* monoclinic WP<sub>2</sub>: DFT (PBEsol) lattice constant a 8.457 Å, lattice constant b 3.148 Å, lattice constant c 7.446 Å, density 9.437 g/cm³, mean distance to the nearest neighbour 2.378 Å, β of the conventional cell 119.2 °; vs expt.: a = 8.49, b = 3.162, c = 7.456 Å (alpha, monoclinic OsGe2-type, single crystal, single-crystal X-ray diffraction, on the paper's own axes), density = 9.3 g/cm³ (α)
* Hf2ZrTiO8 in I-42m, neutral Hf vacancy, 24-atom cell, from the pure elements: PW91 (remark: doubtful: it includes the strain energy of another functional's geometry) formation energy 16.14 eV
* zinc-blende GaAs in F-43m: PBE+D4 volume 22.9 Å³/atom; vs expt.: volume = 22.59 Å³/atom (diffraction)
* monoclinic RuCoGeSi(100) surface in P2<sub>1</sub>, 9.2 Å film: DFT (PBEsol) density of states within about 0.2 eV of the Fermi level 0.530 states/eV per atom, largest spin moment on one atom 0.000 μB
* orthorhombic Fe<sub>3</sub>CoNi<sub>3</sub>(100) surface in Imm2, 3.7 Å film: DFT (PBEsol) net magnetic moment 1.74 μB/atom
* orthorhombic TaW(010) surface in Cmmm, 9.2 Å film: DFT (PBE) surface energy 2.70 J/m2
* NaCrSe2 in R-3m, (11-20) surface, 7.4 Å film: DFT-LDA largest spin moment on one atom 3.430 μB
* 2H-TaS2 in P63/mmc: r2SCAN meta-GGA (remark: doubtful: it includes the strain energy of another functional's geometry) formation energy -1.20 eV/atom; vs expt.: formation enthalpy = -354 kJ/mol (powder, Kubaschewski's thermochemical tables)